Calculated properties

ZrHf2SSe5 (Cm) ((001) plane strained biaxially by +2%, remaining dimensions unchanged) was studied in MACE-MPA-0+D3(BJ) (machine-learned potential) (remark: without LO-TO splitting), where its top optical phonon equals 276 cm⁻¹.
Within PET-OMat-S (machine-learned potential), NaKCsSb (P-3m1) (-4.5% strain along [11-20], no Poisson relaxation) (remark: without LO-TO splitting) is found to have a top optical phonon of 164 cm⁻¹.
Within optB86b-vdW, wurtzite CdS (P63mc) (-0.75% uniaxial strain along [1-100]) (remark: without LO-TO splitting) is found to have a top optical phonon of 291 cm⁻¹. In the lab, CdS (F-43m) shows a highest zone-centre phonon of 246 cm⁻¹ (film, 4.1 nm, 100 K, in situ resonant Raman).
Within PET-OMAD-S (machine-learned potential), W5Ta3 (I-4m2) (remark: without LO-TO splitting) is found to have a top optical phonon of 202 cm⁻¹.
Cu2Mo (I4/mmm) was studied in DFT-PBEsol (remark: without LO-TO splitting), where its top optical phonon equals 236 cm⁻¹.
Within DFT-PBEsol, NiCuAg8 (Cmmm) ((001) in-plane biaxial strain of +3%) (remark: without LO-TO splitting) is found to have a top optical phonon of 204 cm⁻¹.
zirconium ditelluride (R-3m) ((0001) in-plane biaxial strain of +0.5%) was studied in rVV10 (remark: without LO-TO splitting), where its top optical phonon equals 198 cm⁻¹.
AlIrMnTa (F-43m) (+1.5% strain along [111], no Poisson relaxation) was studied in optPBE-vdW (remark: without LO-TO splitting), where its top optical phonon equals 295 cm⁻¹.
Within DFT-r2SCAN, Mg5OSe4 (Immm) (remark: without LO-TO splitting) is found to have a top optical phonon of 385 cm⁻¹.
RbAgTe (P4/nmm) was studied in DFT-PBEsol (remark: without LO-TO splitting), where its top optical phonon equals 116 cm⁻¹.
Within DFT-PBEsol, Mg3TaN3 (Cmcm) (-2% biaxial strain in the (100) plane) (remark: without LO-TO splitting) is found to have a top optical phonon of 842 cm⁻¹.
PdAl (P213) was studied in MACE-MPA-0 (machine-learned potential) (remark: without LO-TO splitting), where its top optical phonon equals 299 cm⁻¹.
Within PET-OMAD-S (machine-learned potential), rock-salt zirconium carbide (Fm-3m) ((110) in-plane biaxial strain of -3%) (remark: without LO-TO splitting) is found to have a top optical phonon of 513 cm⁻¹. Experimentally, unstrained ZrC (Fm-3m) has a zone-centre TO phonon of 13 THz (zone-centre optical mode, TO and LO not distinguished).
Within DFT-PBEsol, HfTa3C4 (Pmmm) (remark: without LO-TO splitting) is found to have a top optical phonon of 680 cm⁻¹.
Al2ZnCu5 (Cmmm) was studied in DFT-PBEsol (remark: without LO-TO splitting), where its top optical phonon equals 312 cm⁻¹.
AlGa3InN5 (R3m) ((0001) in-plane biaxial strain of -0.8%) was studied in DFT-HSE06 (remark: without LO-TO splitting), where its top optical phonon equals 802 cm⁻¹.